Calculations on As1 Br1 Ni2 (P-4m2, no. 115) with GGA-PBEsol (remark: doubtful) yield a second-order elastic constant C44 of 5.49 GPa, a Poisson's ratio νH in the Hill approximation of 0.430, a longitudinal wave velocity of the polycrystalline aggregate of 3.929 km s⁻¹, an aggregate shear-wave velocity VS of 1.376 km s⁻¹ and a θD^el of 178.3 K.
Calculations on Ti1 W3 (P2/m, no. 10) with GGA-PBE yield a ΔHf of -0.06 eV atom⁻¹.
With rVV10, we obtain for B2 AuMn (Pm-3m, no. 221) (remark: not the ground state) a mean atomic volume of 16.8 Å3/atom.
With GGA-PBEsol, we obtain for hcp Zn (P63/mmc) (+0.75% biaxial strain in the (11-20) plane) an out-of-plane strain ε⊥ for the (11-20) orientation of -0.278 %.
Calculations on Mn1 Ni3 (Pm-3m, no. 221) with optB88-vdW yield a mean atomic volume of 11.2 Å3/atom. Experiment gives it a volume of 11.60 Å³/atom (diffraction).
Calculations on Cu2 Ga1 I1 N2 (I-4m2, no. 119) with WC yield a N(E) within ~0.2 eV of EF of 0.380 states/eV per atom.
With PBE+U, we obtain for F9 Fe2 K3 Ni1 (P4/mmm, no. 123) a highest spin moment of any atom of 3.790 Bohr magnetons.
Calculations on GeSiO4 (C2) (-3% biaxial strain in the (001) plane, other dimensions held) with DFT-LDA yield a calculated energy gap of 4.24 eV.
Calculations on Co1 Nd2 O4 (Fmmm, no. 69) with MACE-MPA-0 (machine-learned potential) (remark: not the ground state) yield a mean atomic volume of 13.2 Å3/atom.
Calculations on C14 TaMn2 with revTPSS yield a mean atomic volume of 12.7 Å3/atom. Experimentally, TaMn2 (P63/mmc) has a volume of 13.26 Å³/atom (diffraction).
Calculations on Na3 S1 Se5 Y3 (Cm, no. 8) with GGA-PBEsol yield a calculated direct band gap of 2.266 eV.
With GGA-PBE, we obtain for Al1 In1 O3 (R3c, no. 161) (remark: without LO-TO splitting) an ω_max(Γ) of 656 cm^-1.